Simulation summary

Q: What does r2SCAN meta-GGA give for tetragonal CoPd<sub>4</sub> in I4/mmm?
A: The V/N is 14.2 Å^3/atom.

Measurements on MgCO3·3H2O (P21/c) find a volume of 8.95 Å³/atom (diffraction).
Q: What does r2SCAN+rVV10 give for MgCO3·3H2O in P21/c?
A: The V/N is 8.5 Å^3/atom.

Q: What does r2SCAN meta-GGA give for orthorhombic Zr<sub>2</sub>Cu<sub>3</sub>Zn<sub>9</sub> in Cmcm?
A: The V/N is 14.5 Å^3/atom.

Q: What does r2SCAN+U+rVV10 give for orthorhombic Rb<sub>2</sub>MnBr<sub>3</sub>Cl in Ama2?
A: The V/N is 34.5 Å^3/atom.

Task: estimate the r2SCAN+rVV10 result for Y2ZrSb3 in I4/mmm.
Answer: V/N 27.7 Å^3/atom

When InH10N3O14 (P21/c) is measured, the volume is 9.53 Å³/atom (100 K, diffraction).
Q: What does r2SCAN+rVV10 give for In(NO3)3·5H2O in C2/c?
A: The V/N is 9.3 Å^3/atom.

Task: estimate the r2SCAN+U result for Li4Co3MnO8 in P-1.
Answer: V/N 8.2 Å^3/atom

Q: What does r2SCAN meta-GGA give for tetragonal YNiGa<sub>3</sub>Ge in I4mm?
A: The V/N is 17.3 Å^3/atom.

Task: estimate the r2SCAN+rVV10 result for Li2NbBr6 in R-3.
Answer: V/N 25.8 Å^3/atom

Q: What does r2SCAN meta-GGA give for tetragonal YScAl<sub>2</sub> in P4/mmm?
A: The V/N is 21.2 Å^3/atom.

Q: What does r2SCAN meta-GGA give for orthorhombic Lu<sub>5</sub>Re<sub>2</sub>C<sub>7</sub> in Cmmm?
A: The V/N is 13.3 Å^3/atom.

Task: estimate the r2SCAN+U result for rhombohedral CoTi<sub>4</sub>(PO<sub>4</sub>)<sub>6</sub> in R-3.
Answer: V/N 12.5 Å^3/atom

Q: What does r2SCAN+rVV10 give for monoclinic HgPuCl<sub>6</sub> in C2/m?
A: The V/N is 27.8 Å^3/atom.

Task: estimate the r2SCAN+U result for tetragonal Li<sub>2</sub>MnTiO<sub>4</sub> in I-4m2.
Answer: V/N 9.6 Å^3/atom

In experiments on Dy4Si3S12 (P21/c), the volume is 22.53 Å³/atom (293 K, diffraction).
Q: What does r2SCAN meta-GGA give for monoclinic Dy<sub>4</sub>Si<sub>3</sub>S<sub>12</sub> in P2<sub>1</sub>/c?
A: The V/N is 22.9 Å^3/atom.

Q: What does r2SCAN+rVV10 give for trigonal RbTlClF in P3m1?
A: The V/N is 26.4 Å^3/atom.